Within r2SCAN+rVV10, Y2Pt2Au (Immm) is found to have a volume of 21.0 Å³ per atom.
ordered Sn0.375Si0.125Ge0.5 (Cm) (uniaxial ε_[001] = +3%, ε_⊥ = 0) was studied in r²SCAN (remark: without LO-TO splitting), where its highest zone-center phonon frequency equals 335 cm⁻¹.
Within PBEsol, Pb6S2Se3Te (C2/m) is found to have a bulk modulus of 53 GPa.
In experiments on unstrained ZnO (wurtzite, P63mc), the electron mobility is 200 cm²/(V s) (bulk). Within PBEsol on HSE06 bands with spin–orbit coupling, rock-salt ZnO (Fm-3m) (+5.4% shear deformation between [110] and [001]) is found to have an electron mobility at 300 K (mean over directions) of 415.1 cm²/(V s).
Within HSE06, AlCuNiPd (I-4m2) is found to have a formation energy of -0.56 eV per atom.
Within AM05, AlAgTe2 (P3m1) is found to have a formation energy of -0.20 eV per atom.
Within PBEsol+D3(BJ), Ga2MgSeS2Te (P1) (remark: doubtful) is found to have a hole mass (harmonic mean over directions) of 0.415 m_e.
ordered InSbS1.5Te1.5 (R-3m) was studied in HSE06+D3(BJ), where its calculated band gap equals 0.00 eV.
OsVLiGe (F-43m) was studied in PET-MAD-S 1.6 (machine-learned potential) (remark: without LO-TO splitting), where its highest zone-center phonon frequency equals 425 cm⁻¹.
Within PET-MAD-S 1.6 (machine-learned potential), AlCu3S4 (I-42m) is found to have a lowest optical phonon at the zone centre (negative if imaginary) of 94.49 cm⁻¹.
Pt3ZnTi8 (C2/m) was studied in SevenNet-l3i5 (machine-learned potential), where its transverse speed of sound in a polycrystal equals 2.033 km/s and its elastic Debye temperature equals 271.4 K.
Within r²SCAN, Heusler InCu2Sc (Fm-3m) (biaxially strained by +1% in the (001) plane) (remark: without LO-TO splitting) is found to have a highest zone-center phonon frequency of 237 cm⁻¹.
Ga3In2P3O3 (Pmm2) was studied in MACE-MPA-0 (machine-learned potential) (remark: without LO-TO splitting), where its highest zone-center phonon frequency equals 683 cm⁻¹.
Ag2BaSiSe4 (I-42m) was studied in MS-B86bl, where its formation energy equals -0.77 eV per atom.
Ag2Cu3Sr (P6/mmm) was studied in SevenNet-0 (machine-learned potential), where its formation energy equals -0.07 eV per atom.
Experimentally, AlN (F-43m) has a highest zone-centre phonon of 646 cm⁻¹ (film, infrared spectroscopic ellipsometry). zinc-blende AlN (-3% uniaxial deformation along [110]) was studied in PBEsol (remark: without LO-TO splitting), where its highest zone-center phonon frequency equals 678 cm⁻¹.
Within PET-OMat-S (machine-learned potential), GaNiPtLa (R3m) (remark: without LO-TO splitting) is found to have a highest zone-center phonon frequency of 214 cm⁻¹.
Bi2MgO6 (C2/m) was studied in r²SCAN, where its mean distance from the Bi site to its 5 nearest neighbours equals 2.082 Å.
Pt3CoO6 (Cmmm) (under 8 GPa) was studied in r2SCAN+rVV10 (remark: not the ground state), where its net magnetic moment equals 0.30 μB per atom.
Within rVV10, 2H-WTe2 (P63/mmc) (-0.8% uniaxial strain along [0001]) (remark: without LO-TO splitting) is found to have a highest zone-center phonon frequency of 231 cm⁻¹.
In the lab, RuLaBa2O6 (P-1) shows an ordered moment of 1.96 μB (powder, for Ru, neutron diffraction). Within rev-vdW-DF2, RuLaBa2O6 (P-1) (remark: not the ground state) is found to have a largest spin moment on one atom of 1.945 μB.
Experimentally, BaSi2 (P6/mmm) has a volume of 26.87 Å³/atom (diffraction). BaSi2 (P6/mmm) was studied in revTPSS, where its volume equals 24.4 Å³ per atom.
Mg2NiAl3 (P63/mmc) was studied in WC, where its density of states within about 0.4 eV of the Fermi level equals 0.327 states/eV per atom.
Mg2CaTe3 (Immm) was studied in vdW-DF, where its hole mass (harmonic mean over directions) equals 0.332 m_e.
Ag2BaGeSSe3 (P1) (-2% uniaxial deformation along [100]) was studied in HSE06 (remark: without LO-TO splitting), where its highest zone-center phonon frequency equals 388 cm⁻¹.
Within PBEsol, InNiCoMn (F-43m) is found to have a bulk modulus of 167 GPa.
CoFe2Ge (P4/mmm) was studied in PET-OMat-S (machine-learned potential), where its volume equals 11.9 Å³ per atom.
Within SCAN+rVV10, ordered Mg0.5Cd0.5Se0.25S0.75 (P1) (remark: doubtful) is found to have a hole mass (harmonic mean over directions) of 0.652 m_e.
Within r2SCAN+D3(BJ), ordered Ga0.875Al0.125S (P3m1) is found to have a lowest optical phonon at the zone centre (negative if imaginary) of 15.44 cm⁻¹.
Within LDA, AuScS2 (P3m1) is found to have a calculated band gap of 1.00 eV.
EuLaPo2 (P4/mmm) (+0.75% shear deformation between [001] and [100]) was studied in HSEsol, where its density of states within about 0.2 eV of the Fermi level equals 0.324 states/eV per atom, its spin polarisation near the Fermi level equals 3.16 %, its largest spin moment on one atom equals 6.988 μB, its energy relative to the unstrained cell equals 0.086 meV/atom and its shear stress equals 0.102 GPa.
Within HSE06, InSc5N6 (P2/m) is found to have a mean electron effective mass of 0.32 electron masses.